{"compound": "triclinic Br2NbSe2", "space_group": "P-1", "method": "PET-OMat-S+D3(BJ) (machine-learned potential)", "average volume per atom [Å³ per atom]": 25.3, "measured": "volume 26.08 Å³/atom (293 K, diffraction)"}
{"compound": "monoclinic ordered Sn0.2Si0.3Ge0.5", "space_group": "C2", "method": "MACE-MPA-0 (machine-learned potential)", "average volume per atom [Å³ per atom]": 24.3}
{"compound": "orthorhombic AgAuF10Li4", "space_group": "Amm2", "method": "PET-MAD-S 1.6 (machine-learned potential)", "average volume per atom [Å³ per atom]": 13.5}
{"compound": "pseudobrookite MgO5Ti2", "method": "rigid-ion Morse (force field)", "average volume per atom [Å³ per atom]": 11.7, "measured": "volume 11.37 Å³/atom (diffraction)"}
{"compound": "tetragonal HfO6PbSrZr", "space_group": "I-4", "method": "SevenNet-0 (machine-learned potential)", "average volume per atom [Å³ per atom]": 14.3}
{"compound": "monoclinic NiRuSi2", "space_group": "P21", "method": "PET-OMat-S (machine-learned potential)", "average volume per atom [Å³ per atom]": 12.3}
{"compound": "face-centered cubic Tc", "method": "DFT-PBE", "average volume per atom [Å³ per atom]": 14.5, "measured": "Tc (P63/mmc): volume 14.30 Å³/atom (diffraction)"}
{"compound": "cubic GePdY", "space_group": "F-43m", "method": "DFT-PBE", "average volume per atom [Å³ per atom]": 22.2}
{"compound": "hexagonal NiPdSi", "space_group": "P-62m", "method": "DFT-PBEsol", "average volume per atom [Å³ per atom]": 12.3}
{"compound": "orthorhombic BiCl4", "space_group": "Cmmm", "method": "DFT (LDA)", "remark": "doubtful: it relaxed to a cell whose proportions differ from the given one's by over 8%", "average volume per atom [Å³ per atom]": 26.2}
{"compound": "tetragonal CNZr2", "space_group": "P4/mmm", "method": "DFT-PBE", "average volume per atom [Å³ per atom]": 12.6}
{"compound": "rhombohedral Al4CoRu", "space_group": "R-3m", "method": "SevenNet-l3i5 (machine-learned potential)", "average volume per atom [Å³ per atom]": 15.9}
{"compound": "trigonal CGeSiSn", "space_group": "P3m1", "method": "DFT-PBEsol", "average volume per atom [Å³ per atom]": 18.3}
{"compound": "tetragonal LaNbO8Si2", "space_group": "I-4m2", "method": "DFT-r2SCAN", "average volume per atom [Å³ per atom]": 11.9}
{"compound": "triclinic Ag2AuC6N6Rb3", "space_group": "P-1", "method": "DFT-PBE", "average volume per atom [Å³ per atom]": 27.5}
{"compound": "orthorhombic AlIn2N3", "space_group": "Cmc21", "method": "DFT-PBEsol", "average volume per atom [Å³ per atom]": 13.6}